First-principles data

[LDA] tetragonal mercury gallium selenide in P-42m (remark: without LO-TO splitting): highest Γ-point phonon frequency = 267 cm^-1
[MACE-MPA-0 (machine-learned potential)] LaLuScMg3 in I4/mmm: frequency of the lowest Γ-point optical mode (negative values denote imaginary frequencies) = 41.14 cm^-1
[r2SCAN] monoclinic Ga5Sc4Si3 in Cm: formation enthalpy = -0.45 eV/atom
[r2SCAN] tetragonal RhNb2Ta3 in P4/mmm: mass density = 13.34 g/cm3, nearest-neighbor distance averaged over all atoms = 2.810 Å, length of lattice vector a = 3.262 Å, c-axis length = 9.725 Å, mean distance between the rhodium site and the 14 closest atoms = 2.982 Å
[optB86b-vdW] gallium antimonide, biaxially strained by +2.4% in the (111) plane, cell otherwise fixed: total energy per atom referenced to zero strain = 11.29 meV/atom, mean biaxial stress (tension positive) = 2.551 GPa
[PBEsol] monoclinic ordered AlP0.4Sb0.6 in C2: volume = 25.2 A^3/atom
[PET-OMAD-S (machine-learned potential)] trigonal ordered Mg0.5Zn0.5Se in P3m1: bulk modulus K = 53 GPa
[HSE06] tetragonal GaBAs2 in P-4m2: calculated energy gap = 1.20 eV
[PBEsol] rhombohedral TaLaBa2Se6 in R-3: frequency of the lowest Γ-point optical mode (negative values denote imaginary frequencies) = 25.44 cm^-1
[MS-B86bl] tetragonal NaSbW2O8 in I-4: formation enthalpy = -1.75 eV/atom
[PBEsol] tetragonal ordered K0.25Rb0.75MgBi in I4mm (remark: doubtful): reciprocal of the direction-averaged inverse hole effective mass = 0.408 m0
[optPBE-vdW] tetragonal Mg4KPAs2 in P4/mmm: electron band mass = 0.41 m0
[r2SCAN] tetragonal hafnium germanate in I4_1/a, +1.2% equibiaxial strain in (001): frequency of the lowest Γ-point optical mode (negative values denote imaginary frequencies) = 141.3 cm^-1, average high-frequency dielectric constant = 4.370, polarization-averaged long-wavelength refractive index = 2.090, refractive index difference ne − no = -0.067
[PET-OMat-S (machine-learned potential)] Zn2PdNi in P4/mmm (remark: without LO-TO splitting): highest Γ-point phonon frequency = 232 cm^-1
[HISS+SOC] BaAuZn2 in R-3m: density of states N(E) averaged over approximately EF ± 0.2 eV = 0.457 states/eV per atom, average Fermi velocity = 6.469 10⁵ m/s
[PBEsol] monoclinic barium metavanadate in C2/m: formation enthalpy = -2.65 eV/atom [measured: BaV2O6 (C222): formation enthalpy -2280 kJ/mol (298 K, thermochemical tables)]
[PET-OMat-S (machine-learned potential)] orthorhombic InIr2Y2 in Immm: formation enthalpy = -0.77 eV/atom
[LDA] KHIBr in P63mc: average high-frequency dielectric constant = 2.609, polarization-averaged long-wavelength refractive index = 1.615, refractive index difference ne − no = 0.306
[SOGGA] monoclinic ordered SrSn2Te0.5S2.5 in C2: reciprocal of the direction-averaged inverse hole effective mass = 0.201 m0
[LDA] orthorhombic Si5C in Imm2: volume = 15.8 A^3/atom
[PBEsol] tetragonal GaZn2Pt in P4/mmm: bulk modulus K = 132 GPa
[PET-OMat-S (machine-learned potential)] Rh5CuAl4 in P4/mmm: arithmetic mean of the Voigt and Reuss shear moduli = 95.86 GPa, VRH Young's modulus = 245.8 GPa, second-order elastic constant C11 = 296.8 GPa, second-order elastic constant C12 = 136.6 GPa, second-order elastic constant C13 = 132.7 GPa, second-order elastic constant C33 = 292.3 GPa
[SCAN] Ga4In2PSb5 in P3m1: formation enthalpy = -0.13 eV/atom
[PET-OMAD-S (machine-learned potential)] tetragonal Al2SbBi in P-4m2 (remark: without LO-TO splitting): highest Γ-point phonon frequency = 319 cm^-1
[PBEsol] monoclinic Tl3Sr2BaS3Cl3 in Cm, +1% equibiaxial strain in (001): frequency of the lowest Γ-point optical mode (negative values denote imaginary frequencies) = 43.14 cm^-1, average high-frequency dielectric constant = 4.627, polarization-averaged long-wavelength refractive index = 2.151
[HSE06] rhombohedral ordered Cd0.6Mg0.4S0.6Se0.4 in R3m: calculated lowest direct bandgap = 2.560 eV
[rVV10] ZrTe2S6 in C2/m (remark: without LO-TO splitting): highest Γ-point phonon frequency = 296 cm^-1
[PBEsol] scheelite-type lutetium orthovanadate in I4_1/a, at 10 GPa: volume = 10.6 A^3/atom [measured: LuVO4 (I41/amd) at ambient pressure: volume 12.80 Å³/atom (298 K, diffraction)]
[HSE06] orthorhombic AlGa2N3 in Cmc2_1: calculated lowest direct bandgap = 4.019 eV [measured: AlGa2N3 (alloy, P63mc): band gap 4.09 eV (film, photoluminescence peak)]
[PET-MAD-S 1.6 (machine-learned potential)] tetragonal Cd2Rb2H4ClF in I4/mmm: bulk modulus K = 40 GPa
[r2SCAN] In2AlSb3 in Cm: volume = 33.2 A^3/atom
[EAM (force field)] awaruite (FeNi3), -3% uniaxial deformation along [110]: volume = 10.9 A^3/atom [measured: unstrained FeNi3 (Pm-3m): volume 11.14 Å³/atom (diffraction)]